Computed values

Crystal; Space group; Method; Result; lab value
BaB6; Pm-3m; rVV10; a-axis length 4.275 angstrom; a = 4.271 Å (CaB6 type, 300 K, X-ray diffraction)
Ba3Cr2O8; #166; PBE+U; local spin moment on Cr 0.77 Bohr magnetons; -
TiFe; #221; BEEF-vdW; bulk modulus B 190 GPa; -
chalcopyrite CuFeS2; -; r2SCAN+D4; local spin moment on Fe 3.34 Bohr magnetons; ordered moment 3.85 μB (for Fe)
beta-Ag2MoO4; -; r2SCANh; ΔHf -1.3 eV per atom; formation enthalpy -838.2 kJ/mol, or -1.241 eV/atom (powder, 298.15 K, solution calorimetry)
D023 HfAl3; -; PET-OMat (a learned potential that was trained on PBE), at its own relaxed structure and not DFT's; volume 17 A^3/atom; -
PdH; #225; r2SCAN+D4; "shear modulus of a randomly oriented polycrystal 49.3 GPa; orientation-averaged Young's modulus 137 GPa; Poisson's ratio (polycrystalline average) 0.387; elastic stiffness c11 240 GPa; elastic stiffness c12 183 GPa; elastic stiffness c13 183 GPa"; -
half-Heusler ErPdBi; -; LDA; a-axis length 6.515 angstrom; a = 6.595 Å (300 K, powder X-ray diffraction)
OsGe2; #12; BEEF-vdW; ΔHf 0.0 eV per atom; -
vacancy-ordered double perovskite Cs2TeI6; -; vdW-DF-cx; theoretical band gap 1.1 eV; band gap 1.5 eV (powder, 300 K, UV-vis absorption)
chalcopyrite AgGaS2; I-42d; rVV10; "shear modulus of a randomly oriented polycrystal 18.2 GPa; orientation-averaged Young's modulus 49.8 GPa; Poisson's ratio (polycrystalline average) 0.367; elastic stiffness c11 82.0 GPa; elastic stiffness c12 55.8 GPa; elastic stiffness c13 54.2 GPa"; shear modulus 19 GPa, Young's modulus 52 GPa, Poisson's ratio 0.37, C11 86.5 GPa (chalcopyrite), C12 58.4 GPa (tetragonal, single crystal, 298 K), C13 59.2 GPa (tetragonal, single crystal, 298 K)
CaV2O6; #12; optB86b-vdW; volume 14 A^3/atom; -